Calculated properties

We ran our DFT code (r2SCAN) on WSe₂:Nb ([Nb] = 10^19.5 cm⁻³, growth temperature 1100 °C, anion share 0.8) and found that its log10 of the hole concentration in cm⁻³ is 19.27, its acceptor level above the valence band maximum is 0.0823 eV and its chemical-potential supersaturation is -0.872 eV.

When MoS2 with 20% WS2, doped with 10^20.05 cm⁻³ Nb, grown at 1100 °C with anion share 0.5 is calculated with VASP (PBEsol with hybrid band edges), the log10 of the hole concentration in cm⁻³ is 18.99, the acceptor level above the valence band maximum is 0.179 eV, the log₁₀ of the solute saturation concentration in cm⁻³ is 20.44 and the chemical-potential supersaturation is -0.315 eV.

We ran r²SCAN on La₃CuTiS₇ (lanthanum copper titanium sulfide) in P6₃ and found that its magnetic moment per atom is 0.00 μB per atom.

We ran r2SCAN+rVV10 on a neutral Se vacancy in AgNiNb2Se6 in R3m (Se-rich) and found that its formation enthalpy is 1.20 eV.

When Lu2ZnO4 in Fd-3m is calculated with a learned potential, which relaxed it where DFT didn't, the relaxed volume (MLIP only) is 13.39 Å3/atom, the formation energy from geometry optimization with a machine learning interatomic potential alone is -3.245 eV per atom and the MLIP E_hull (MLIP-relaxed structure) is 131 meV per atom.

We ran our DFT code (PBEsol) on HfO2: monoclinic HfO2 with 2 N added and 1 O removed, in charge state −2, structure 0c79f7 and found that its energy referenced to the starting point is -1.53 eV.

When PbBi₂Zn₂Ge₄O₁₄ in C2 is calculated with r²SCAN, the theoretical energy band gap is 2.80 eV.

When In2O3: In2O3 with 4 F added and 1 O removed, in charge state −1, structure 26af9a is calculated with r²SCAN, the energy referenced to the starting point is -0.05 eV.

We ran r²SCAN on EuAl2Ge2 in P-3m1 and found that its cell volume per atom is 22.1 Å3/atom. Measurements on it find a volume of 22.51 Å³/atom (293 K, diffraction).

We ran r²SCAN on BiGa₂Al(BO₃)₄ in C2 and found that its donor level depth EC − ED (hydrogenic model) is 148.16 meV, its effective Bohr radius of a hydrogenic donor is 4.1 Å and its ε_static (point-charge screening) is 12.9.

When CsZr₂Sn₂Te₂ (cesium zirconium tin telluride) in I4/mmm is calculated with r²SCAN, the ρ is 6.51 g cm⁻³, the formation energy with respect to competing phases is 104 meV per atom, the cohesive energy Ec is 4.10 eV per atom and the total DOS at the Fermi energy is 0.43 per eV per atom.

When the (107) surface plane of La₃Au₄Ge₄ (lanthanum gold germanide) in Immm is calculated with r²SCAN, the non-dissociative H₂ adsorption energy with the r2SCAN functional is -0.13 eV.

When the (100) surface plane of ThTe (thorium monotelluride) in Pm3̄m is calculated with r²SCAN, the electron work function is 4.37 eV.

When HfGeSe in P4/nmm (face: (0 0 1)) is calculated with r²SCAN, the ⟨γ⟩_Wulff is 0.56 J/m^2, the proportion of the equilibrium particle surface occupied by the dominant facet type is 64 %, the flatness of the equilibrium crystal shape is 3.84, the degree of elongation of the equilibrium particle shape is 1, the equilibrium crystal shape (ECS) sphericity Ψ is 0.69 and the energy of formation of a 5 nm nanocrystal is -0.931 eV per atom.

When Ra2BaZrO5 in P4mm is calculated with r²SCAN, the cell volume per atom is 18.9 Å3/atom.

When the (001) surface plane of Ta-Mo-Pb compound Ta₇Mo₂Pb in P4/nmm is calculated with r2SCAN+rVV10, the surface energy per unit area is 0.29 J/m^2.